[MACE-MPA-0 (machine-learned potential)] alpha-Ti (space group P63/mmc), -1% biaxial strain in the (0001) plane: volume per atom = 17.1 Å³ per atom; vs measured: unstrained Ti (P63/mmc): volume 17.66 Å³/atom (diffraction)
[GFN1-xTB (tight binding)] zinc-blende AlP (space group F-43m): volume per atom = 21.5 Å³ per atom
[DFT-PBE] InYSiGeO7 (space group #1): volume per atom = 13.4 Å³ per atom
[DFT (LDA)] Ga3AlAs4 (space group Amm2), at 8 GPa: volume per atom = 20.3 Å³ per atom
[PET-OMat-S (machine-learned potential)] Sn2Ni2Cu3Ag (space group #160), P = 10 GPa: volume per atom = 13.7 Å³ per atom
[RPBE] SnSi7 (space group Amm2): volume per atom = 22.6 Å³ per atom
[DFT-PBEsol] Co6Nb7 (space group #166), +2% isotropic strain within the (0001) plane: volume per atom = 14.2 Å³ per atom
[DFT-PBE] Co2TaO4 (space group Imma): volume per atom = 11.5 Å³ per atom